Simulation summary

PdFe6 (C2/m) / EAM (force field) / lowest optical phonon at the zone centre (negative if imaginary): 130.8 cm⁻¹
W3Ti2Si2C7 (R3m), at 3 GPa / r2SCAN meta-GGA / volume: 12.1 Å³ per atom
HfVSb (I4/mmm), +1% biaxial strain in the (110) plane / DFT (PBEsol) / density of states within about 0.2 eV of the Fermi level: 0.570 states/eV per atom / energy relative to the unstrained cell: 4.068 meV/atom / mean in-plane stress, positive in tension: 3.357 GPa
K3AsP2 (C2/c), +0.8% uniaxial strain along [100] / optPBE-vdW (remark: doubtful) / hole mass (harmonic mean over directions): 2.720 m_e
PtCo2PdNi4 (P-4m2) / SevenNet-l3i5 (machine-learned potential) (remark: without LO-TO splitting) / top optical phonon: 253 cm⁻¹
tricalcium tungstate (P21/c), +1.5% biaxial strain in the (100) plane / DFT (PBEsol) / energy relative to the unstrained cell: 3.903 meV/atom / mean in-plane stress, positive in tension: 3.486 GPa
Zr3Pd2Ni2P4 (Pm) / DFT-LDA / calculated band gap: 0.00 eV
fct CoPt / WC / density of states within about 0.2 eV of the Fermi level: 1.104 states/eV per atom / mean Fermi velocity: 3.759 10⁵ m/s / spin polarisation near the Fermi level: -64.70 % / largest spin moment on one atom: 1.933 μB [measured: ordered moment = 1.7 μB (for Co, on a powder)]